Simulation summary

compound  symmetry  system  measured  theory  remark  result
BiScS3  P21/m  -  -  MACE-MPA-0 (machine-learned potential)  -  cell volume per atom 26.0 Å³ per atom
Sc₂MnOs₂Sn  P3̄m1  -  -  r2SCAN  -  mass density 10.56 g/cm^3; mean nearest-neighbor separation 2.761 Å; lattice parameter a 4.583 Å; c lattice constant 5.567 Å; ⟨d⟩ from the Os site to its 14 NNs 2.992 Å
AuRhS₂  R3̄m  -  -  SevenNet-l3i5 (machine-learned potential)  -  cell volume per atom 19.6 Å³ per atom
Fe₃GaAl₂  P4/mmm  -1.2% biaxial strain in the (001) plane  -  r2SCAN  doubtful: it relaxed to a cell whose proportions differ from the given one's by over 8%  magnetization M 1.03 μ_B/atom
BAl4PSb4  R3m  -  -  r2SCAN  without LO-TO splitting  highest-frequency Γ mode without LO–TO splitting 542 cm-1
TiCu2  P4/nmm  -  -  PBEsol  -  elastic constant C33 208.4 GPa; elastic constant C44 89.01 GPa; isotropically averaged Drude plasma energy 4.125 eV; in-plane Drude plasma frequency 4.369 eV; free-carrier plasma energy in the c direction 3.585 eV; product of resistivity and electron mean free path, averaged over directions 12.56 10⁻¹⁶ Ω m²
MgHgTe2  Pmn21  at 3 GPa  -  r2SCAN  without LO-TO splitting  highest-frequency Γ mode without LO–TO splitting 287 cm-1
RbInS₂  I4/mcm  -  -  optB88-vdW  -  harmonic average of the effective mass of holes over crystal directions 0.781 m0
ordered Mg₀.₇₅Zn₀.₂₅Se  Amm2  -  -  PBEsol  -  CBM effective mass 0.16 m0
RbK₂P  Fm3̄m  -  -  PBEsol  -  lowest Γ-point phonon frequency excluding acoustic modes (imaginary reported as negative) 72.77 cm-1; linear birefringence (e-ray index minus o-ray index) 0.000
full-Heusler MnCo₂Ge  -  -  saturation moment per atom 1.25 μB (polycrystal, 4.2 K, magnetisation at 70 kOe)  LAK  -  magnetization M 1.27 μ_B/atom
MnFeAl₂  P4/mmm  +1% biaxial strain in the (100) plane  -  MACE-MPA-0 (machine-learned potential)  -  ΔE vs. the undeformed cell 1.169 meV atom⁻¹; average in-plane stress (σxx + σyy)/2 (tensile > 0) 1.517 GPa
Ba3Mg2Cu2As4  P-3m1  -  -  PET-MAD-S 1.6 (machine-learned potential)  without LO-TO splitting  highest-frequency Γ mode without LO–TO splitting 281 cm-1
ordered Sc₀.₅In₀.₅N  R3m  -0.5% biaxial strain in the (0001) plane  -  r2SCAN  -  out-of-plane strain ε⊥ for the (0001) orientation 0.374 %
YHOSe  P2₁/m  -4.5% biaxial strain in the (001) plane, other dimensions held  -  HSE06  without LO-TO splitting  highest-frequency Γ mode without LO–TO splitting 3701 cm-1
ordered K₀.₅Na₀.₅InBr₂  P2/m  -  -  HSE06  -  calculated E_gap 3.21 eV
ScSbO₄  I4₁/a  -  -  r2SCAN+D3(BJ)  -  CBM effective mass 0.46 m0
ZrNbAs  I4/mmm  +1.6% biaxial strain in the (001) plane  -  PET-OMAD-S (machine-learned potential)  -  cell volume per atom 18.3 Å³ per atom
Ti₃Co₂Cu  P4/mmm  -1.5% biaxial strain in the (001) plane  -  PET-OMat-S (machine-learned potential)  without LO-TO splitting  highest-frequency Γ mode without LO–TO splitting 287 cm-1
LiNbO3-type MgTiO3  R3c  -  MgTiO3 (R-3): formation enthalpy -1570 kJ/mol (298 K, Kubaschewski's thermochemical tables)  HSE06  -  formation energy from the elements -3.08 eV atom⁻¹
ScCdPd₄  F4̄3m  -  -  HSE06  -  cell volume per atom 17.1 Å³ per atom
CeAu₂Si₂  I4/mmm  -  a = 4.301, c = 10.212 Å (diffraction)  PBEsol  -  mass density 10.64 g/cm^3; mean nearest-neighbor separation 2.584 Å; lattice parameter a 4.262 Å; c lattice constant 10.14 Å; ⟨d⟩ from the Ce site to its 16 NNs 3.269 Å
NiPtAl₂  P4/mmm  +1.6% uniaxial strain along [001]  -  GAM  -  lowest Γ-point phonon frequency excluding acoustic modes (imaginary reported as negative) 131.4 cm-1
Sr₂AgAuCo₂Si₄  C222  -  -  LDA  -  magnetization M 0.18 μ_B/atom
Sr₄GeTe₅  I4/mmm  -  -  r2SCAN  -  mass density 4.921 g/cm^3; mean nearest-neighbor separation 3.224 Å; lattice parameter a 4.660 Å; c lattice constant 32.98 Å; ⟨d⟩ from the Ge site to its 6 NNs 3.238 Å
CdSe  Fm-3m  +2% biaxial strain in the (001) plane, other dimensions held  unstrained CdSe (P63mc): zone-centre TO phonon 20.6 meV (300 K)  optB86b-vdW  without LO-TO splitting  highest-frequency Γ mode without LO–TO splitting 101 cm-1
skutterudite cobalt triantimonide  -  at 1 GPa  CoSb3 (skutterudite, Im-3) at ambient pressure: thermal conductivity 10 W/(m K) (298 K)  r2SCAN  -  lowest Γ-point phonon frequency excluding acoustic modes (imaginary reported as negative) 82.45 cm-1; lattice thermal conductivity (κxx + κyy + κzz)/3 at room temperature 13.21 W/m-K; isotopically pure lattice thermal conductivity κ_pure at room temperature, averaged over x, y and z 13.37 W/m-K
IrO2  P42/mnm  -  highest zone-centre phonon 752 cm⁻¹ (rutile, A1g, highest of Raman-active modes only, Raman scattering)  optB88-vdW  doubtful: the result may have an error that comes from the set-up or the analysis; without LO-TO splitting  highest-frequency Γ mode without LO–TO splitting 729 cm-1
platinum monoboride (PtB)  P6₃/mmc  -  density 17.25 g/cm³ (hexagonal, theoretical density), a = 3.358, c = 4.058 Å (diffraction)  r2SCAN  -  mass density 15.54 g/cm^3; mean nearest-neighbor separation 2.088 Å; lattice parameter a 3.714 Å; c lattice constant 3.683 Å; ⟨d⟩ from the Pt site to its 6 NNs 2.333 Å
CaBi2S2O2  Cm  -  -  r2SCAN  -  harmonic average of the effective mass of holes over crystal directions 1.219 m0; largest normal-mode wavenumber at the simulation cell's Brillouin-zone center 470.4 cm-1
chromium disilicide (CrSi₂)  P6₄22  -  volume 12.02 Å³/atom (diffraction)  PET-OMat-S (machine-learned potential)  -  cell volume per atom 11.9 Å³ per atom
ordered In₀.₂₅Al₀.₇₅P₀.₅Sb₀.₅  Cm  -  -  r2SCAN  -  lowest Γ-point phonon frequency excluding acoustic modes (imaginary reported as negative) 55.95 cm-1